Calculated properties

* rock-salt ScP (space group Fm-3m): r2SCAN+rVV10 formation energy -1.71 eV per atom [experiment: formation enthalpy = -343 kJ/mol (298 K, Knudsen effusion at 1767-2209 K)]
* magnesium selenide (MgSe) (space group No. 223): r2SCAN formation energy -1.37 eV per atom [experiment: MgSe (phase not stated): formation enthalpy = -65.2 kcal/mol, or -1.41 eV/atom (298 K)]
* Rb2B3C22 (space group No. 189): r2SCAN formation energy -0.07 eV per atom
* Cs2Ba25Ti2O28 (space group No. 99): r2SCAN+rVV10 formation energy -2.78 eV per atom
* MgZr (space group No. 129): r2SCAN formation energy 0.01 eV per atom
* Ga7Ti8SbO28 (space group No. 1): HSE06 formation energy -2.51 eV per atom
* Sc4Hf3Zr2C6N2HF (space group No. 160): r2SCAN formation energy -1.44 eV per atom
* InAlSb2 (space group No. 122): HSE06+D3 formation energy -0.15 eV per atom
* CsTa3Se3 (space group No. 176): r2SCAN formation energy -0.73 eV per atom
* V2W2AlC3 (space group No. 194): r2SCAN formation energy -0.28 eV per atom
* Sr3B3N4SCl (space group Cmc21): r2SCAN+rVV10 formation energy -1.59 eV per atom
* Sc5Tl2B8 (space group No. 166): r2SCAN+rVV10 formation energy -0.74 eV per atom
* Zr26Pd27Sn25 (space group No. 146): r2SCAN formation energy -0.83 eV per atom
* ScIn2O2 (space group R-3m): r2SCAN formation energy -2.16 eV per atom
* zirconium silicon telluride (ZrSiTe) (space group No. 129): r2SCAN+rVV10 formation energy -0.92 eV per atom
* BaAgScSeS2 (space group P21/m): r2SCAN formation energy -1.77 eV per atom
* HoSc3Se (space group No. 57): r2SCAN formation energy -0.77 eV per atom
* Li2Mg3Ge2Se8 (space group No. 11): r2SCAN formation energy -0.98 eV per atom
* Li5Ta6Se12 (space group No. 157): r2SCAN formation energy -1.12 eV per atom
* Th2Zn17-type Y2Co17: r2SCAN formation energy -0.07 eV per atom
* Mo2Zn2C (space group P-3m1): r2SCAN+rVV10 formation energy -0.02 eV per atom
* Mo3GaB3 (space group No. 63): r2SCAN formation energy -0.42 eV per atom
* B17PN18 (space group No. 187): HSE06+D3 formation energy -1.25 eV per atom
* CaUO4 (space group Fd-3m): r2SCAN formation energy -3.29 eV per atom [experiment: CaUO4 (R-3m): formation enthalpy = -478.4 kcal/mol (298 K)]